Calculated properties

compound, symmetry, system, functional, remark, result, measured
hafnium zirconium sulfide Hf2ZrS6, No. 12, "two-dimensional crystal, thickness of 2 layers", SCAN, -, ionization potential 6.67 eV, -
ordered Hf0.75Zr0.25O2, No. 25, "F(O) (site 2 of 6), 1 of 16 replaced", PBEsol, -, lattice constant a 3.600 Å; lattice constant b 7.156 Å; lattice constant c 5.135 Å; mean distance from the doped site to its 2 nearest neighbours 2.157 Å; change in volume per atom 0.301 %, -
rutile SnO2, P42/mnm, "(100) surface, 9.5 Å film", r²SCAN, -, calculated band gap 2.05 eV, "bulk SnO2 (tetragonal, P42/mnm): band gap 3.6 eV"
Mn2P2S3Te3, No. 8, "two-dimensional crystal, thickness of 2 layers", rev-vdW-DF2, doubtful, work function 5.12 eV, -
Pb3SeTe2, No. 71, -, PET-OMAD-S (machine-learned potential), -, volume 31.8 Å³ per atom, -
tin tantalum vanadium sulfide SnTaVS6, No. 149, "two-dimensional crystal, 1L nanosheet", PBE+D3(BJ), -, work function 5.63 eV, -
tetragonal TiPbO3, -, "Cl(O) (next to 1 Ti), dopant: Cl, 5.56%", PBEsol+U, -, net spin moment of the cell 1 μB; largest spin moment on one atom 0.634 μB, -
magnesium indium antimonide Mg4InSb, No. 166, -, PBEsol, -, lattice constant a 4.767 Å; lattice constant c 23.59 Å; density 3.583 g/cm³; mean distance to the nearest neighbour 2.850 Å; shortest distance between two atoms 2.789 Å, -
wurtzite SiC (11-20), -, "7.7 Å slab, dangling bonds saturated with H", PBE, -, ionization potential 5.15 eV, -
ordered Si0.5Sn0.5, No. 216, -, PET-OMat-S (machine-learned potential), -, volume 28.0 Å³ per atom, -
yttrium platinum germanide YPtGe, No. 216, -, PBEsol, -, volume 21.5 Å³ per atom, -
Pb5SSe2Te2, R3m, "(11-20) surface, 6.6 Å film", vdW-DF-C09, -, calculated smallest direct gap 0.716 eV, -
alpha-InCuSe2 (110), -, d_slab = 8.2 Å, HSE06, -, ionization potential 5.67 eV, "InCuSe2 (I-42d): ionisation energy 5.65 eV (single crystal, (011) face, photoelectron spectroscopy)"
Ge3Sb2Se6, No. 8, "Sn(Sb) (site 1 of 2), 1 of 6 replaced", rVV10, -, density of states within about 0.4 eV of the Fermi level 0.150 states/eV per atom, -
alpha-V2O5, No. 59, "Sn(V), dopant: Sn, 25%", PBE+D3(BJ), "doubtful: the moment doesn't fit the electron count, so bands are partly filled on this k-mesh", calculated widest gap near the Fermi level 1.170 eV; calculated gap between filled and empty levels 0.000 eV, "undoped V2O5 (orthorhombic layered (Pmmn)): optical gap 2.3 eV (single crystal, 300 K, transmission EELS)"
lanthanum yttrium selenide LaY2Se3, No. 71, -, AM05, doubtful: it includes the strain energy of another functional's geometry, energy of formation -1.85 eV per atom, -
aluminum indium tungsten oxide Al3In3WO12, No. 146, -, WC, doubtful: it includes the strain energy of another functional's geometry, energy of formation -2.21 eV per atom, -
Ta2NbCr3N6, P31m, -, SCAN, doubtful: it includes the strain energy of another functional's geometry, energy of formation -0.75 eV per atom, -
PbSi5Ge4C2, Cm, -, PBEsol, -, energy of formation 0.34 eV per atom, -
CaF2-type CoSi2, -, -, PBEsol, -, density of states within about 0.4 eV of the Fermi level 0.326 states/eV per atom, -
TaAs, I41md, "(100) surface, 8.6 Å film", SCAN, -, work function 4.90 eV, -
MoAsBr, -, "Se substituting for Br in a sheet, 1 in 12", PET-OMat-S (machine-learned potential), -, substitution energy -0.56 eV, -
cubic InAs, No. 216, -, SCAN, -, calculated gap between filled and empty levels 0.000 eV, -
FeNi2, I4/mmm, "Pt substituting for Fe, 1 in 9", r²SCAN, -, density of states within about 0.4 eV of the Fermi level 0.779 states/eV per atom; spin polarisation near the Fermi level -58.74 %; net spin moment of the cell 36.07 μB; largest spin moment on one atom 3.054 μB, -
In3PAsSb, No. 44, "Sn(Sb), 1 of 5 replaced", PBEsol, doubtful, net spin moment of the cell 0.222 μB; largest spin moment on one atom 0.032 μB, -
intermetallic CoCu (11-20), No. 187, d_slab = 3.7 Å, PBE, -, net moment 0.88 μB per atom, -
intermetallic CuAl4, No. 12, -, PBE+D3, -, calculated band gap 0.00 eV, -
hawleyite (CdS), -, "(110) facet, d_slab = 18.8 Å", PBE, -, ionization potential 5.98 eV, "CdS (phase not stated): ionisation energy 6.7 eV (single crystal, (110) face, 1x1 surface)"
Zn4HgSe4Te, No. 44, -, PBE, -, bulk modulus 50 GPa, -
Ga2AlAs3, Pm, "neutral Ga-on-Al antisite (site 2 of 2), 24-atom cell", HSE06, -, calculated widest gap near the Fermi level 1.298 eV; calculated gap between filled and empty levels 1.298 eV, -
HgMgSeTe, No. 8, -, optB88-vdW, -, volume 31.5 Å³ per atom, -
strontium platinum germanide SrPtGe3, No. 107, "(100) facet, d_slab = 9.0 Å", PBEsol, -, mean distance to the nearest neighbour 2.630 Å; distance between the film's outermost nuclei 7.035 Å; shortest distance between two atoms 2.425 Å, -